First-principles data

CHfN2Ti2 in #44, tin replacing titanium (SnTi) (site 1 of 2), 1 of 10 replaced; DFT (PBEsol); substitutional energy: 6.04 eV
LiN3Si2 in #36; DFT (PBE); lattice parameter a: 9.266 Å; unit-cell edge length b: 5.324 Å; length of lattice vector c: 4.812 Å [measured: a = 9.213, b = 5.298, c = 4.78 Å (293 K, powder XRD, on the paper's own axes)]
MoNi(101) surface in #129, 10.9-Å-thick slab; PET-OMat-S (machine-learned potential); γ_surf: 2.57 J/m²
ordered Zn0.5Cd0.5Rh2O4 in #216; DFT (PBEsol); vt (polycrystal): 2.529 km s⁻¹; elastic-constant Debye temperature TD: 376.6 K
Br4I2Na2Pd in #139; HSE06+D3(BJ) (remark: doubtful: the k-points may have missed a band edge, or a crossing of bands); calculated band-gap energy: 1.10 eV
CrN6Nb2Ta3 in #143; DFT (PBE) (remark: doubtful: it includes the strain energy of another functional's geometry); mixing enthalpy with respect to P-6 TaNbN2 and P-6 TaCrN2: 47.41 meV atom⁻¹
yttrium(III) nitride, (001) surface slab, ≈7 Å thick, Y → Sc substitution at the outermost Y sites; HSE03; calculated band-gap energy: 0.67 eV
InScAl2O6 in P21/c, (010) surface, 10.3 Å film; DFT (PBE); calculated band-gap energy: 1.73 eV
Cd2ZnTe3 in P3m1; GLLB-SC; calculated minimum direct band gap: 1.151 eV
ordered W0.5Mo0.5Si2(100) surface in #12, 4.1-Å-thick slab; DFT (PBE); γ_surf: 2.20 J/m²
ordered Hf0.5Ti0.5O2(010) surface in #18, 10.2-Å-thick slab; HSEsol; E_vac − E_VBM: 7.89 eV
t-zirconium(IV) oxide(100) surface, 21.7-Å-thick slab; r2SCAN meta-GGA; E_vac − E_VBM: 6.03 eV
MgSiO3 in C2/m; DFT (PBE); elastic-constant Debye temperature TD: 650.9 K [measured: MgSiO3 (enstatite, Pbca): Debye temperature 731 K (298 K, from elastic constants, from room-temperature elastic moduli)]
FeNi, (101) surface slab, approximately 10 Å thick, {111} in cubic notation, with manganese replacing the outermost iron; r2SCAN meta-GGA; electronic density of states near the Fermi level (within about 0.2 eV): 0.633 states/eV per atom; spin polarisation in the vicinity of the Fermi level: -51.91 %; largest on-site spin moment: 3.762 μ_B
manganese aluminium boride MAB phase(100) surface in #65, 8.6-Å-thick slab; SevenNet-0 (machine-learned potential); γ_surf: 2.51 J/m²
Ag2CaP2 in #139; SevenNet-l3i5 (machine-learned potential); volume per atom: 19.1 Å³/atom